Calculated properties

- GeS (germanium(II) sulfide) (R-3m): LDA atomic volume 20 Å³ per atom; vs observed: GeS (Pnma): volume = 20.54 Å³/atom (diffraction)
- Ta2MoCN2 (Ama2): SevenNet-l3i5 (machine-learned potential) B0 293 GPa
- PdAuNiSn2 (P3m1): HSE06 minimum optical phonon frequency ω_min at the Γ point (imaginary modes negative) 60.94 cm⁻¹
- MnPtCu2 (I4/mmm): PET-OMat-S (machine-learned potential) atomic volume 13 Å³ per atom
- Ta3Nb4 (I4/mmm), -2.4% equibiaxial strain in (001), other strain components zero: MS-B86bl near-Fermi-level density of states (DOS, window half-width ≈ 0.2 eV) 1.380 states/eV per atom, strain energy 28.14 meV atom⁻¹, mean in-plane normal stress in the tension-positive convention -10.81 GPa
- LuBiO4 (P2/c): HSE06 (remark: doubtful) B0 153 GPa
- YAlCO (R-3m): SOGGA calculated electronic band gap 0.5 eV
- Cu2CdSiS4 (Pmn21), +1.5% uniaxial strain along [010], other dimensions held: PBEsol (remark: doubtful) total (electronic + ionic) dielectric constant 10
- Zn2AlBiO6 (R3), -3% equibiaxial strain in (11-20), other strain components zero: PBEsol (remark: doubtful) total (electronic + ionic) dielectric constant 15
- NbTa2W3 (P4/mmm): r2SCAN ΔHf -0.1 eV/atom
- NiAs-type SnCu (P6_3/mmc), +2% (0001) biaxial strain: PBEsol minimum optical phonon frequency ω_min at the Γ point (imaginary modes negative) 106.5 cm⁻¹
- TiCu2Ag (P4mm): TM calculated electronic band gap 0.0 eV
- WPd2Ag (P4/mmm): MACE-MPA-0 (machine-learned potential) atomic volume 16 Å³ per atom
- InGaTe2 (Cm): r2SCAN atomic volume 32 Å³ per atom
- TiZn2Sb (P4/mmm): BLYP (remark: doubtful) average Fermi velocity 4.025 10⁵ m/s
- NaLi2MoF6 (R-3), +3% axial strain in the [0001] direction: PBEsol (remark: without LO-TO splitting) highest Γ-point phonon frequency 521 cm⁻¹